First-principles data

## ScCuAl (P-62m)
r²SCAN results
volume: 16.5 Å³/atom

## BeNaP (#194)
r2SCAN+rVV10 results
volume: 16.8 Å³/atom

## Tl3(BH4)Br2 (P3m1)
r2SCAN+rVV10 results
volume: 21.9 Å³/atom

## TiBi2CaO6 (#146)
HSE06 results
volume: 14.2 Å³/atom

## Cu2ThP2 (#62)
r²SCAN results
volume: 17.1 Å³/atom
experiment: Cu2ThP2 (P-3m1): volume = 18.18 Å³/atom (diffraction)

## magnesium molybdate (#13)
r2SCAN+rVV10 results
volume: 12.1 Å³/atom
experiment: MgMoO4 (C2/m): volume = 13.23 Å³/atom (293 K, diffraction)

## PdLi3H3 (#129)
r²SCAN results
volume: 9.4 Å³/atom

## niobium metal
r²SCAN results
volume: 18.0 Å³/atom
experiment: volume = 18.07 Å³/atom (diffraction)

## ReAlBi2O8 (#6)
r²SCAN results
volume: 16.3 Å³/atom

## Sn3ZnBa (#107)
r²SCAN results
volume: 28.7 Å³/atom

## sodium tantalum oxide (#167)
r2SCAN+rVV10 results
volume: 11.7 Å³/atom
experiment: NaTaO3 (Pnma): volume = 12.54 Å³/atom (diffraction)

## Rb2AgPdCl5 (P4/mmm)
LDA results
volume: 25.8 Å³/atom

## ZnAg2TeI2 (#156)
r2SCAN+rVV10 results
volume: 32.0 Å³/atom

## LaBe2Si2 (I4/mmm)
r2SCAN+rVV10 results
volume: 16.0 Å³/atom

## palladium dichloride (#12)
r2SCAN+rVV10 results
volume: 22.9 Å³/atom
experiment: PdCl2 (Pnnm): volume = 23.33 Å³/atom (diffraction)

## MoSI (#216)
r²SCAN results
volume: 23.9 Å³/atom

## Zr2CaN3 (#164)
r²SCAN results
volume: 12.8 Å³/atom

## silver monoxide (#131), spin-restricted
r²SCAN results
volume: 14.2 Å³/atom
experiment: AgO (C2/c): volume = 13.31 Å³/atom (diffraction)

## Cu2KS2 (#164)
r²SCAN results
volume: 19.2 Å³/atom

## scandium digermanide (#63)
r²SCAN results
volume: 18.4 Å³/atom

## CsCu6P2 (P4/mmm)
PBE results
volume: 18.5 Å³/atom

## FeTiB (#189)
r²SCAN results
volume: 10.1 Å³/atom

## ThAl3 (P63/mmc)
r2SCAN+rVV10 results
volume: 21.1 Å³/atom

## HgHSO4 (P-1)
HSE06+D3 results
volume: 14.2 Å³/atom

## HfK2As6O12 (#14)
r²SCAN results
volume: 19.5 Å³/atom

## NiLuGeSi2 (#65)
r²SCAN results
volume: 16.2 Å³/atom

## CuSrPH (#129)
r²SCAN results
volume: 16.8 Å³/atom

## LaGeSbO6 (#149)
HSE06 results
volume: 13.2 Å³/atom

## LaBiSb2O8 (C2)
r²SCAN results
volume: 13.7 Å³/atom

## sodalite (Al3Na4Si3O12Cl)
r²SCAN results
volume: 15.2 Å³/atom
experiment: volume = 15.25 Å³/atom (diffraction)

## InPdLu (#189)
r²SCAN results
volume: 20.7 Å³/atom

## cubic titanium(IV) sulfide
r²SCAN results
volume: 19.7 Å³/atom
experiment: TiS2 (C2/m): volume = 39.12 Å³/atom (diffraction)